{"compound": "LaNi3Cu2", "space_group": "P6/mmm", "method": "HSE06", "average volume per atom [A^3/atom]": 14.7}
{"compound": "In4AuCu", "space_group": "I422", "method": "HSE06", "remark": "without LO-TO splitting", "ω_max(Γ) [cm⁻¹]": 171}
{"compound": "Rh8CuAu", "space_group": "P4/m", "method": "LDA", "electronic DOS in a window of about ±0.4 eV centered on the Fermi energy [states/eV per atom]": 1.400}
{"compound": "NaAlP2Se4S2", "space_group": "P1", "method": "PET-MAD-S 1.6+D3(BJ) (machine-learned potential)", "formation energy per atom [eV per atom]": -0.68}
{"compound": "Pd5Sn", "space_group": "C2/m", "method": "HSE06", "average volume per atom [A^3/atom]": 15.6}
{"compound": "MgHg2Zn2S5", "space_group": "I-4m2", "method": "HSE06", "remark": "without LO-TO splitting", "ω_max(Γ) [cm⁻¹]": 380}
{"compound": "Mg2Ta2O7", "space_group": "C2/m", "method": "mBJ", "calculated minimum direct band gap [eV]": 5.401}
{"compound": "Sr2Au3Ge", "space_group": "R-3m", "system": "+1.5% equibiaxial strain in (0001), other strain components zero", "method": "WC", "electronic DOS in a window of about ±0.2 eV centered on the Fermi energy [states/eV per atom]": 0.411}
{"compound": "HfTiNbIn", "space_group": "P4mm", "method": "r²SCAN", "electronic DOS in a window of about ±0.2 eV centered on the Fermi energy [states/eV per atom]": 0.913, "average vF [10⁵ m/s]": 3.506}
{"compound": "Y2Sc2O", "space_group": "P4/mmm", "method": "BEEF-vdW", "average volume per atom [A^3/atom]": 21.9}
{"compound": "Mg5AsP7", "space_group": "Cm", "method": "r²SCAN+D4", "hole conductivity effective mass (directional harmonic mean) [m0]": 0.485}
{"compound": "orthorhombic SiS2", "space_group": "Ibam", "system": "-1.5% [010] uniaxial strain", "method": "mTASK", "calculated electronic band gap [eV]": 4.57}
{"compound": "Sn3TeSe5", "space_group": "R3", "system": "(0001) plane strained biaxially by +0.75%", "method": "HSE06", "calculated minimum direct band gap [eV]": 1.141}
{"compound": "Al2GaSb3", "space_group": "R3", "method": "HSE06", "calculated electronic band gap [eV]": 1.10}
{"compound": "ordered Sr0.25Ca0.75Te0.75S0.25", "space_group": "Amm2", "method": "r²SCAN", "remark": "doubtful", "electron band mass [m0]": 0.37}
{"compound": "Bi2O2Se", "space_group": "I4/mmm", "system": "-1% [100] uniaxial strain", "method": "r²SCAN", "lowest zone-centre optic mode frequency (negative when imaginary) [cm⁻¹]": 17.57, "average lattice thermal conductivity at 300 K [W/m-K]": 1.744, "basal-plane (⊥ c) lattice thermal conductivity at T = 300 K [W/m-K]": 2.086, "c-axis κ_lat at 300 K [W/m-K]": 1.058, "κl,avg (300 K, no isotope scattering) [W/m-K]": 1.749, "expt.": "unstrained Bi2O2Se (I4/mmm): thermal conductivity 1 W/(m K) (polycrystal, 295 K, measured total); unstrained Bi2O2Se (I4/mmm): thermal conductivity 1.74 W/(m K) (single crystal, in the basal plane, 300 K, frequency-domain thermoreflectance), thermal conductivity 0.92 W/(m K) (single crystal, along c, 300 K, frequency-domain thermoreflectance)"}
{"compound": "Li2La4Pd3Pt3", "space_group": "I4/mmm", "method": "PET-MAD-S 1.6 (machine-learned potential)", "remark": "without LO-TO splitting", "ω_max(Γ) [cm⁻¹]": 365}
{"compound": "GaBP2", "space_group": "R3m", "method": "PET-MAD-S 1.6+D3(BJ) (machine-learned potential)", "average volume per atom [A^3/atom]": 15.5}
{"compound": "MgNiAl2", "space_group": "Cmcm", "method": "r²SCAN", "calculated electronic band gap [eV]": 0.00}
{"compound": "Zr2N", "space_group": "P4_2/mnm", "method": "rev-vdW-DF2", "average volume per atom [A^3/atom]": 16.0}
{"compound": "PbHg2ZnTe2S2", "space_group": "Pmm2", "method": "GGA-PBEsol", "frequency of the highest optical mode at Γ in the computed cell [cm⁻¹]": 243.3}
{"compound": "Cs2PbCl2At2", "space_group": "I4/mmm", "system": "6 GPa", "method": "rSCAN", "average volume per atom [A^3/atom]": 36.3}
{"compound": "CuGaCl4", "space_group": "I-4", "method": "r²SCAN", "calculated minimum direct band gap [eV]": 2.434}
{"compound": "ordered Cs0.2Rb0.2Li0.6I", "space_group": "Cm", "method": "LDA", "hole conductivity effective mass (directional harmonic mean) [m0]": 0.861}
{"compound": "Cs5AuO2Te", "space_group": "P4/mmm", "method": "LDA", "average volume per atom [A^3/atom]": 35.4}
{"compound": "BSe", "space_group": "R-3m", "system": "0.5 GPa", "method": "rev-vdW-DF2", "calculated minimum direct band gap [eV]": 2.908}
{"compound": "Zr3N2", "space_group": "R-3m", "system": "3 GPa", "method": "PET-OMat-S (machine-learned potential)", "average volume per atom [A^3/atom]": 14.4}
{"compound": "TiAu5", "space_group": "Cmmm", "method": "AM05", "magnetic moment [μB/atom]": 0.10}
{"compound": "Y2C", "space_group": "P6_3/mmc", "method": "AM05", "remark": "doubtful: it includes the strain energy of another functional's geometry", "formation energy per atom [eV per atom]": -0.26}
{"compound": "NbReMo2Se8", "space_group": "Pmm2", "system": "(010) plane strained biaxially by +3%", "method": "rVV10", "calculated electronic band gap [eV]": 0.00}
{"compound": "W6AlSi", "space_group": "Pm-3", "method": "HSE06", "electronic DOS in a window of about ±0.2 eV centered on the Fermi energy [states/eV per atom]": 0.356}
{"compound": "NaLiBaSnO4", "space_group": "I-4", "method": "LDA", "hole conductivity effective mass (directional harmonic mean) [m0]": 1.932}